Simulation summary

We ran DFT (r2SCAN) on Hf3SiO (Cmcm, no. 63) (3 GPa) and found that its a is 3.412 Å, its b-axis length is 10.88 Å, its unit cell dimension c is 8.320 Å, its D_calc is 12.46 g/cm^3, its average distance from each atom to its closest neighbor is 2.332 Å and its distance from silicon to the closest atom in its first coordination shell is 2.640 Å.
When tetragonal Mo5Si3 (I4/mcm) (+1.5% uniaxial strain along [110]) is calculated with DFT (LDA), the D(E) averaged from about 0.4 eV below to about 0.4 eV above EF is 0.663 states/eV per atom.
We ran RPA@r2SCAN on stishovite (SiO2) (P42/mnm) and found that its ΔE (vs. Pa-3 phase) is -384.8 meV atom⁻¹.
When IrCu2Ni (I4/mmm, no. 139) is calculated with N12, the D(E) averaged from about 0.2 eV below to about 0.2 eV above EF is 1.617 states/eV per atom, the mean carrier speed at the Fermi energy is 1.681 10⁵ m/s, the spin polarization P close to the Fermi level is -26.62 % and the largest local magnetic moment (spin contribution) is 0.253 μB.
When hydrogen bromide phase III ((001) in-plane biaxial strain of -2.4%) is calculated with PBEsol+D3(BJ), the calculated smallest direct gap is 4.600 eV.
We ran GLLB-SC on Li3SeH (Pm-3m, no. 221) ((111) in-plane biaxial strain of -0.5%) and found that its calculated energy gap is 6.14 eV.
We ran PET-MAD-S 1.6 (machine-learned potential) on Ti2CuAl2 (I4mm, no. 107) (under biaxial strain of +2% in the (001) plane, other dimensions fixed) and found that its strain energy per atom is 8.991 meV atom⁻¹ and its average of the two in-plane principal stresses (tension taken as positive) is 4.563 GPa.
When Pb2ZrTiN4 (P4mm, no. 99) (using the Ba2ZrTiN4 cell parameters) is calculated with r2SCANh, the calculated energy gap is 1.16 eV.
When CdHgOTe (P-4, no. 81) ((001) in-plane biaxial strain of -0.75%) is calculated with MACE-MPA-0+D3(BJ) (machine-learned potential), the strain energy per atom is 0.104 meV atom⁻¹ and the average of the two in-plane principal stresses (tension taken as positive) is -0.093 GPa.
When C4Cl3CoO4Si (R3) (-1.5% uniaxial strain along [11-20]) is calculated with vdW-DF-cx (remark: doubtful), the conduction-band effective mass is 7.47 m_e.
We ran DFT (PBEsol) on V2TiSi2C5 (P3m1) (+1% biaxial strain in the (0001) plane) and found that its strain energy per atom is 2.617 meV atom⁻¹ and its average of the two in-plane principal stresses (tension taken as positive) is 3.835 GPa.
We ran PET-OMat-S (machine-learned potential) on TiMoCo6 (Fm-3m, no. 225) and found that its polycrystalline shear modulus in the Voigt-Reuss-Hill approximation is 117.8 GPa, its Young's modulus (Voigt–Reuss–Hill average) is 295.7 GPa, its stiffness matrix element C11 is 296.2 GPa, its stiffness matrix element C12 is 153.4 GPa, its stiffness matrix element C44 is 164.8 GPa and its Poisson's ratio νH in the Hill approximation is 0.255.
We ran DFT (LDA) on TiW6Al (R-3m, no. 166) and found that its D(E) averaged from about 0.2 eV below to about 0.2 eV above EF is 0.732 states/eV per atom.
When BC8 germanium is calculated with GFN1-xTB (tight binding), the D(E) averaged from about 0.2 eV below to about 0.2 eV above EF is 0.253 states/eV per atom.
When C12H10Cl2HgN2O4 (P-1, no. 2) (1.5 GPa) is calculated with PET-MAD-S 1.6+D3(BJ) (machine-learned potential), the mean atomic volume is 10.2 A^3/atom. Experiment gives C12H10Cl2HgN2O4 (P-1) at ambient pressure a volume of 11.63 Å³/atom (298 K, diffraction).
We ran DFT (r2SCAN) on Y6Ga2CN (P4/mmm) and found that its ΔHf is -0.92 eV atom⁻¹.
We ran DFT (PBEsol) on Ta3Mo4 (I4/mmm, no. 139) and found that its D(E) averaged from about 0.2 eV below to about 0.2 eV above EF is 0.512 states/eV per atom.
When YPt3B2 (P6/mmm, no. 191) is calculated with r2SCAN+SOC, the D(E) averaged from about 0.2 eV below to about 0.2 eV above EF is 0.548 states/eV per atom.
We ran DFT (PBEsol) on SrPtGe (P213, no. 198) and found that its D(E) averaged from about 0.4 eV below to about 0.4 eV above EF is 0.273 states/eV per atom.
We ran DFT (r2SCAN) on Ba3ZnO4 (Amm2) and found that its mean atomic volume is 21.9 A^3/atom.
When YTi2Ru3 (P4/mmm) is calculated with MS-B86bl, the D(E) averaged from about 0.2 eV below to about 0.2 eV above EF is 0.348 states/eV per atom.
We ran DFT (r2SCAN) on Ni8Ag (I4/mmm, no. 139) (remark: doubtful: it includes the strain energy of another functional's geometry) and found that its ΔHf is 0.13 eV atom⁻¹.
We ran hybrid DFT (HSE06) on neptunium(III) chloride (P63/m, no. 176) and found that its mean atomic volume is 25.9 A^3/atom. As measured, it has a volume of 25.36 Å³/atom (diffraction).
We ran WC on CoCuAs (F-43m, no. 216) and found that its D(E) averaged from about 0.2 eV below to about 0.2 eV above EF is 0.892 states/eV per atom, its mean carrier speed at the Fermi energy is 4.210 10⁵ m/s, its polycrystalline shear modulus in the Voigt-Reuss-Hill approximation is 26.88 GPa, its Young's modulus (Voigt–Reuss–Hill average) is 75.97 GPa, its stiffness matrix element C11 is 161.4 GPa and its stiffness matrix element C12 is 137.5 GPa.
We ran HSEsol on BiSF (P3m1) and found that its calculated energy gap is 2.06 eV.
When Co3PtAl4 (Pmmm, no. 47) is calculated with hybrid DFT (HSE06) (remark: doubtful: a missing or small moment may come from starting with too little spin, or none), the D(E) averaged from about 0.2 eV below to about 0.2 eV above EF is 0.238 states/eV per atom.
When Ca2MnWO6 (P21/c, no. 14) is calculated with hybrid DFT (HSE06), the calculated energy gap is 2.05 eV.
When Na2CaMnP2O8 (P-3m1, no. 164) is calculated with DFT (PBEsol), the net magnetic moment μ is 0.36 μB per atom.
When GeSi6C7 (Imm2, no. 44) is calculated with PET-OMat-S (machine-learned potential) (remark: without LO-TO splitting), the ω_max(Γ) is 890 cm^-1.
When Li2ThBi2 (P-3m1) (at 2 GPa) is calculated with DFT (r2SCAN), the conduction-band effective mass is 0.41 m_e.
We ran PET-MAD-S 1.6 (machine-learned potential) on AlScPt2Ga2 (P-3m1) and found that its polycrystalline shear modulus in the Voigt-Reuss-Hill approximation is 25.15 GPa, its Young's modulus (Voigt–Reuss–Hill average) is 70.72 GPa, its stiffness matrix element C11 is 219.4 GPa, its stiffness matrix element C12 is 168.3 GPa, its stiffness matrix element C13 is 71.75 GPa and its stiffness matrix element C33 is 142.4 GPa.
When Ru2MoAl7Co (Cm) is calculated with r2SCAN+rVV10, the ΔHf is -0.44 eV atom⁻¹.